First-principles data

Q: What does HSE06 hybrid DFT give for Rb2PbCd2Se4 in C2/m?
A: The calculated E_gap is 2.04 eV.

Q: What does HISS+SOC give for RbLiGeF6(11-20) surface in P312 (d_slab = 5.2 Å)?
A: The calculated E_gap is 9.64 eV.

Task: estimate the r2SCAN meta-GGA result for the (100) surface of SrLa5In6 in Immm (8.3 Å film).
Answer: calculated E_gap 0.00 eV

Q: What does BEEF-vdW give for a two-dimensional structure of VOF2 in Imm2 (layer number N = 1)?
A: The calculated E_gap is 1.06 eV.

Q: What does HSE06 hybrid DFT give for the (110) surface of Fe4CoSi in P4/mmm (7.9 Å film)?
A: The calculated E_gap is 0.00 eV.

Task: estimate the HSE06 hybrid DFT result for Fe3PdNi6(001) surface in P21/m (d_slab = 8.2 Å).
Answer: calculated E_gap 0.00 eV

Task: estimate the r2SCAN meta-GGA result for Ti4W(010) surface in P21/m (d_slab = 4.6 Å).
Answer: calculated E_gap 0.00 eV

Task: estimate the GGA-PBEsol result for ordered Ta0.5Nb0.5Rh3 in P4/mmm.
Answer: calculated E_gap 0.00 eV

Task: estimate the HSE06 hybrid DFT result for Ti3Rh2Pt2(001) surface in C2/m (d_slab = 6.3 Å).
Answer: calculated E_gap 0.00 eV

Q: What does MGGAC give for Heusler TaNi2Al(110) surface (d_slab = 8.4 Å)?
A: The calculated E_gap is 0.00 eV.
When bulk TaNi2Al (Heusler, Fm-3m) is measured, the band gap is 0 eV (a metal, no gap).

Q: What does GGA-PBEsol give for Ti2CoAl(11-20) surface in R3m (d_slab = 8.5 Å)?
A: The calculated E_gap is 0.00 eV.

Task: estimate the HSE06 hybrid DFT result for HfRuCoAl in F-43m.
Answer: calculated E_gap 0.56 eV

Task: estimate the r2SCAN+SOC result for Pt2PdTe6(11-20) surface in P-31m (d_slab = 10.5 Å).
Answer: calculated E_gap 0.00 eV

Q: What does TASK give for LiO(11-20) surface in P-6m2 (d_slab = 9.3 Å)?
A: The calculated E_gap is 2.90 eV.
In experiments on bulk LiO (P63/mmc), the optical gap is 3.0 eV (powder, 295 K, UV/Vis diffuse reflectance).

Q: What does r2SCAN meta-GGA give for CaAgGa4(110) surface in C2/m (d_slab = 10.2 Å)?
A: The calculated E_gap is 0.00 eV.

Q: What does r2SCAN meta-GGA give for RhCoPt2(11-20) surface in R-3m (d_slab = 6.7 Å)?
A: The calculated E_gap is 0.00 eV.

Task: estimate the MS-B86bl result for SrCaAg in P-1.
Answer: calculated E_gap 0.00 eV

Task: estimate the HSEsol result for Sc3Ru2Pt(101) surface in P4/mmm (d_slab = 12.2 Å).
Answer: calculated E_gap 0.00 eV

Task: estimate the HSE06 hybrid DFT result for a sheet of AuTlBr4 in C2/m (2 layers).
Answer: calculated E_gap 1.68 eV

Q: What does HSE12 give for TiNbSi in Ima2?
A: The calculated E_gap is 0.00 eV.

Task: estimate the HSE06 hybrid DFT result for a (110)-oriented slab of VIr8 (parent-cubic {100} orientation, thickness of about 11 Å, with replacement of the outermost iridium by cobalt).
Answer: calculated E_gap 0.00 eV

Task: estimate the vdW-DF-C09 result for ordered Hf0.25Zr0.75Re2 in P3m1.
Answer: calculated E_gap 0.00 eV

Task: estimate the HSE06 hybrid DFT result for RbK2Bi(11-20) surface in P-6m2 (d_slab = 12.4 Å).
Answer: calculated E_gap 0.42 eV

Task: estimate the DFT-LDA result for Hf2NiAsP(10-10) surface in P63/mmc (d_slab = 13.0 Å).
Answer: calculated E_gap 0.00 eV